Simulation summary

VTa2HfC3 (R3m), +2% biaxial strain in the (0001) plane
functional: DFT (PBEsol)
mean atomic volume: 12.2 A^3/atom

Ga6As5Sb (P3m1)
functional: r2SCAN+D3(BJ)
mean atomic volume: 23.4 A^3/atom

RbLaS2 (P63/mmc)
functional: DFT (r2SCAN)
mean atomic volume: 30.8 A^3/atom
measured: RbLaS2 (R-3m): volume = 30.54 Å³/atom (293 K, diffraction)

C4Cl3CoO4Si (R3), at 3 GPa
functional: rVV10
mean atomic volume: 16.1 A^3/atom

CoHfGe (Pnma)
functional: SevenNet-l3i5 (machine-learned potential)
mean atomic volume: 15.3 A^3/atom

Zn3Pd2Y (P6/mmm)
functional: DFT (PBEsol)
mean atomic volume: 16.6 A^3/atom

Ni3PtLa2 (R-3m)
functional: r2SCAN+rVV10
mean atomic volume: 17.1 A^3/atom

Cs3TeO3F3 (R3)
functional: SevenNet-l3i5 (machine-learned potential)
mean atomic volume: 22.5 A^3/atom